DFT results

Formula  Symmetry  Case  expt.  Functional  Remark  Result
olivine-type magnesium thioaluminate  -  neutral point defect V_Mg, 28-atom cell, from the pure elements  -  optB88-vdW  doubtful: it includes the strain energy of another functional's geometry  E_form 5.84 eV
monoclinic Bi3SbSe3Te3  Cm  -  -  r2SCAN+D3(BJ)  -  mean atomic volume 31.5 Å3/atom
trigonal HfNb2CN2  P-3m1  neutral point defect V_Nb, 24-atom cell  -  DFT-PBEsol  -  mean outward NN displacement Δr around the defect 0.025 Å; largest atomic shift in the host crystal 0.104 Å
(11-20)-oriented rhombohedral ordered GeS0.2Se0.4Te0.4 surface  R3m  8.0 Å film  -  DFT-PBEsol  -  electron affinity χ 4.13 eV
orthorhombic CaF2 (calcium fluoride)  Pmc21  (010) surface, 12.5 Å film  -  DFT (r2SCAN)  -  mean distance to the closest neighbouring atom 2.247 Å; vertical distance between the film's topmost and bottommost nuclei 11.12 Å; shortest interatomic contact 2.120 Å
ordered BiSbSeS0.5Te1.5  -  2D slab  -  RPBE+D3  -  ΔE_mix vs. isostructural 2D Bi2Sb2Se3Te3 and 2D Bi2Sb2S3Te3 -1.123 meV per atom
orthorhombic Ga3Sb2As  Imm2  neutral point defect H_i, 30-atom cell, from the pure elements  -  DFT-PBEsol  -  E_form 1.37 eV
(100)-oriented orthorhombic MgCuSe2 surface  Pmn21  8.0 Å film  -  DFT (LDA)  -  work function φ 6.01 eV
(11-20)-oriented rhombohedral ordered Sn0.8Ge0.2Se0.2Te0.8 surface  R3m  6.6 Å film  -  DFT (LDA)  -  IP 4.94 eV
Pt4AlGa7  P-43m  -  -  DFT (r2SCAN)  -  ΔH_f -0.68 eV per atom
orthorhombic ZrGe (zirconium monogermanide)  Pnma  (010) surface, 5.9 Å film  -  DFT-PBE  -  mean distance to the closest neighbouring atom 2.649 Å; vertical distance between the film's topmost and bottommost nuclei 4.213 Å; shortest interatomic contact 2.574 Å
orthorhombic Cd3SSeTe  Imm2  -  -  GLLB-SC  -  calculated bandgap 1.18 eV
Zn2SSe  R3m  (11-20) surface, 3.9 Å film  -  DFT-PBE  -  electron affinity χ 3.22 eV
trigonal ordered SnS0.25Se1.75  P3m1  point defect I_Se (site 5 of 7), 1 in 21  -  PBE+D3(BJ)  -  a-axis length 3.839 Å; lattice constant c 24.21 Å; avg. dopant–NN distance (3 neighbors) 3.079 Å; atomic volume change ΔΩ/Ω_0 2.342 %
tetragonal LiAlO2 (lithium aluminate)  P41212  (001) surface, 9.4 Å film  -  revTPSS  -  IP 6.32 eV
orthorhombic tin selenide  Pnma  -  a = 11.518, b = 4.162, c = 4.444 Å (orthorhombic Pnma layered, 295 K, Pnma setting, X-ray diffraction, on the paper's own axes), density 6.179 g/cm³ (orthorhombic, 300 K)  rev-vdW-DF2  -  a-axis length 11.71 Å; unit-cell edge length b 4.210 Å; lattice constant c 4.420 Å; D_calc 6.024 g cm⁻³; mean distance to the closest neighbouring atom 2.771 Å; average distance from Se to its 3 nearest neighbors 2.818 Å